Calculated properties

We ran r2SCAN on Nb3Au2 intermetallic (I4/mmm) ((001) plane strained biaxially by +1%, remaining dimensions unchanged) and found that its electronic density of states near the Fermi level (within about 0.2 eV) is 0.654 states/eV per atom, its E_strain is 4.119 meV/atom and its ⟨σ∥⟩ (tension positive) is 3.983 GPa.

When the gold vanadium telluride Au3VTe4 (P-42m) is calculated with rSCAN, the electronic density of states near the Fermi level (within about 0.2 eV) is 0.229 states/eV per atom.

We ran LDA on Co3Al2 intermetallic (P4/mmm) ((001) plane strained biaxially by +1.5%, remaining dimensions unchanged) and found that its electronic density of states near the Fermi level (within about 0.2 eV) is 0.769 states/eV per atom, its spin polarization near the Fermi level is -35.70 % and its maximum local spin moment is 1.760 Bohr magnetons.

When Sc2MnCo3 intermetallic (P-3m1) is calculated with r2SCAN, the electronic density of states near the Fermi level (within about 0.2 eV) is 0.476 states/eV per atom, the spin polarization near the Fermi level is -0.74 % and the maximum local spin moment is 3.394 Bohr magnetons.

When cubic titanium carbide (+0.5% strain applied along the [110] axis) is calculated with optB88-vdW, the electronic density of states near the Fermi level (within about 0.2 eV) is 0.147 states/eV per atom.

We ran WC on Mg2RuGa intermetallic (P6_3/mmc) and found that its electronic density of states near the Fermi level (within about 0.2 eV) is 0.514 states/eV per atom.

When CuGeSe2 (R-3m) is calculated with PBEsol, the electronic density of states near the Fermi level (within about 0.2 eV) is 0.543 states/eV per atom.

We ran PBEsol+U+SOC on the gadolinium ruthenium silicide GdRu2Si2 (I4/mmm) and found that its electronic density of states near the Fermi level (within about 0.2 eV) is 0.510 states/eV per atom, its maximum local spin moment is 6.877 Bohr magnetons and its largest magnitude of the atomic orbital moment μL is 0.002 Bohr magnetons. When it is measured, the ordered moment is 6.98 μB (tetragonal ThCr2Si2-type, for Gd, 5 K, neutron powder diffraction).

When ScTa2Ga4 intermetallic (I4/mmm) (using the ScV2Ga4 cell parameters) is calculated with r2SCAN+rVV10, the electronic density of states near the Fermi level (within about 0.2 eV) is 0.365 states/eV per atom.

When Au2AgSn (R3m) (on the lattice of Au2CuSn) is calculated with HSE06, the electronic density of states near the Fermi level (within about 0.2 eV) is 0.252 states/eV per atom and the average vF is 12.38 10⁵ m/s.

When MoMnFeZn intermetallic (F-43m) is calculated with TM, the electronic density of states near the Fermi level (within about 0.2 eV) is 0.891 states/eV per atom, the average vF is 1.712 10⁵ m/s, the spin polarization near the Fermi level is -86.71 % and the maximum local spin moment is 0.985 Bohr magnetons.

We ran r2SCAN on MnCo2Mg3 (P4/mmm) (on the lattice of MnCo2Tl3) and found that its electronic density of states near the Fermi level (within about 0.2 eV) is 0.415 states/eV per atom, its spin polarization near the Fermi level is -20.39 %, its shear modulus (VRH average) is 29.50 GPa, its isotropic Young's modulus in the Voigt–Reuss–Hill (VRH) scheme is 69.06 GPa, its C11 is 65.71 GPa and its C12 is 36.64 GPa.

We ran PBEsol on molybdenum phosphide (P-6m2) (strained +3.6% in shear between [11-20] and [0001]) and found that its electronic density of states near the Fermi level (within about 0.2 eV) is 0.386 states/eV per atom, its average vF is 6.254 10⁵ m/s, its E_strain is 10.60 meV/atom and its τ is 6.647 GPa.

When Ru2NiAl3 intermetallic (P4/mmm) is calculated with LAK, the electronic density of states near the Fermi level (within about 0.2 eV) is 0.514 states/eV per atom.

We ran HISS on CoPtNi2Si4 (I4mm) and found that its electronic density of states near the Fermi level (within about 0.2 eV) is 0.172 states/eV per atom.

We ran HSE06 on Ca8Rh intermetallic (Fm-3m) (remark: doubtful) and found that its electronic density of states near the Fermi level (within about 0.2 eV) is 0.608 states/eV per atom.

We ran PBEsol on the barium strontium palladium oxide BaSr2PdO5 (Immm) and found that its electronic density of states near the Fermi level (within about 0.2 eV) is 0.377 states/eV per atom.

We ran PBEsol on ordered BaAg2In1.5Ga0.5 (P-4m2) (+1% strain applied along the [110] axis) and found that its electronic density of states near the Fermi level (within about 0.2 eV) is 0.675 states/eV per atom, its E_strain is 0.123 meV/atom and its longitudinal stress in uniaxial tension (+) or compression (−) is 0.214 GPa.

When ordered Cd0.125Zn0.875 (Fm-3m) is calculated with BLYP, the electronic density of states near the Fermi level (within about 0.2 eV) is 0.364 states/eV per atom.

We ran r2SCAN on MgRuIn intermetallic (Amm2) ((001) in-plane biaxial strain of -2.4%) (remark: doubtful: the average over energy may be far from the value at the Fermi level itself, and can even change the other way) and found that its electronic density of states near the Fermi level (within about 0.2 eV) is 0.373 states/eV per atom.

We ran HSEsol+SOC on Nb2TiGeC4 (P3m1) (using the Nb2TiSiC4 cell parameters) and found that its electronic density of states near the Fermi level (within about 0.2 eV) is 0.251 states/eV per atom.

We ran PBEsol on TiAgCu2 (Pmm2) and found that its electronic density of states near the Fermi level (within about 0.2 eV) is 0.451 states/eV per atom.

When NaCl-type plutonium monoantimonide is calculated with LDA, the electronic density of states near the Fermi level (within about 0.2 eV) is 4.561 states/eV per atom, the average vF is 0.616 10⁵ m/s, the spin polarization near the Fermi level is 97.51 %, the shear modulus (VRH average) is 35.49 GPa, the isotropic Young's modulus in the Voigt–Reuss–Hill (VRH) scheme is 90.91 GPa and the C11 is 198.7 GPa.

We ran HSEsol on hcp iron and found that its electronic density of states near the Fermi level (within about 0.2 eV) is 0.787 states/eV per atom and its average vF is 5.345 10⁵ m/s.

When Ag3Pd2Sn intermetallic (C2) is calculated with LDA, the electronic density of states near the Fermi level (within about 0.2 eV) is 0.358 states/eV per atom.

When MnRh2Pt6 intermetallic (C2/m) is calculated with TM (remark: not the ground state), the electronic density of states near the Fermi level (within about 0.2 eV) is 1.287 states/eV per atom, the spin polarization near the Fermi level is 26.86 % and the maximum local spin moment is 3.571 Bohr magnetons.

We ran r2SCAN on ordered SrPt2Ga1.5Al0.5 (P-4m2) (+2% strain applied along the [001] axis) and found that its electronic density of states near the Fermi level (within about 0.2 eV) is 0.443 states/eV per atom, its E_strain is 1.313 meV/atom and its longitudinal stress in uniaxial tension (+) or compression (−) is 1.402 GPa.

We ran MS1 on TiZnAl intermetallic (P6_3/mmc) (+1% strain applied along the [1-100] axis) (remark: doubtful) and found that its electronic density of states near the Fermi level (within about 0.2 eV) is 0.481 states/eV per atom.

When Hf2MoPt intermetallic (P4/mmm) is calculated with HSE06, the electronic density of states near the Fermi level (within about 0.2 eV) is 0.519 states/eV per atom, the average vF is 5.203 10⁵ m/s, the shear modulus (VRH average) is 63.41 GPa, the isotropic Young's modulus in the Voigt–Reuss–Hill (VRH) scheme is 170.3 GPa, the C11 is 284.8 GPa and the C12 is 154.4 GPa.

We ran MS2 on PdGa intermetallic (Pm-3m) and found that its electronic density of states near the Fermi level (within about 0.2 eV) is 0.335 states/eV per atom and its average vF is 8.840 10⁵ m/s.

When the yttrium aluminum silicide Y2Al3Si2 (C2/m) is calculated with r2SCAN+SOC, the electronic density of states near the Fermi level (within about 0.2 eV) is 0.280 states/eV per atom.

When Ta2Nb2Ir5 intermetallic (Immm) is calculated with r2SCAN, the electronic density of states near the Fermi level (within about 0.2 eV) is 0.507 states/eV per atom, the shear modulus (VRH average) is 131.5 GPa, the isotropic Young's modulus in the Voigt–Reuss–Hill (VRH) scheme is 341.8 GPa, the Poisson's ratio from the Hill-averaged bulk and shear moduli is 0.300, the longitudinal acoustic velocity (polycrystalline average) is 5.113 km/s and the transverse sound velocity vt of the polycrystalline aggregate is 2.735 km/s.